First-principles data

When B<sub>2</sub>NP [P3m1] is calculated with B3PW91, the calculated energy gap is 1.61 eV.

When Mo2ReS8W [Pmm2] (-0.75% uniaxial deformation along [001]) is calculated with PBE+D3(BJ), the V/N is 17.1 Å3/atom.

We ran DFT-PBE on layered hexagonal AlN [P63/mmc] and found that its V/N is 10.0 Å3/atom. Experiment gives AlN (P63mc) a volume of 10.43 Å³/atom (diffraction).

When an isolated sheet of Al<sub>2</sub>SeS is calculated with DFT (LDA), the wavenumber of the lowest-lying optical phonon at the Brillouin zone centre (negative if imaginary) is 72.30 cm-1.

When cubic palladium diselenide (-0.75% biaxial strain parallel to (110)) is calculated with DFT-PBEsol, the V/N is 19.8 Å3/atom. Experiment gives unstrained PdSe2 (Pbca) a volume of 21.20 Å³/atom (diffraction).

We ran DFT (r2SCAN) on Si4GeC3 [P-43m] (+2% uniaxial strain along [111]) and found that its strain energy E<sub>s</sub> is 5.348 meV/atom and its uniaxial stress (tension positive) is 6.756 GPa.

We ran DFT-PBE on an isolated sheet of Mo<sub>2</sub>Se<sub>3</sub>Te (remark: doubtful) and found that its EA is 3.63 eV.

We ran revTPSS on Cu<sub>2</sub>Cr<sub>2</sub>PAs [P4mm] and found that its density of states N(E) averaged over approximately E<sub>F</sub> ± 0.2 eV is 0.395 states/eV per atom, its spin polarization around the Fermi energy is 0.86 % and its largest atomic spin magnetic moment is 2.674 μB.

We ran PBEsol+D3(BJ) on CuAlCl<sub>2</sub>Br<sub>2</sub> [Cm] (remark: doubtful: it includes the strain energy of another functional's geometry) and found that its formation energy per atom is -1.08 eV atom⁻¹.

We ran r²SCAN+rVV10 on Sn2GeSi [P-4m2] (remark: doubtful: the gap is so narrow that the bands may be inverted) and found that its hole effective mass m<sub>h</sub>* harmonically averaged over directions is 0.051 m₀.

When InGa5Sb6 [R3] is calculated with SevenNet-0 (machine-learned potential), the wavenumber of the lowest-lying optical phonon at the Brillouin zone centre (negative if imaginary) is 44.01 cm-1.

We ran DFT-PBEsol on GeGaSbSe4 [I-4m2] and found that its density is 5.909 g/cc, its mean distance to the closest neighbouring atom is 2.682 angstrom, its length of lattice vector a is 5.530 angstrom, its lattice parameter c is 10.66 angstrom and its average of the 6 shortest interatomic distances from the Ga site is 2.706 angstrom.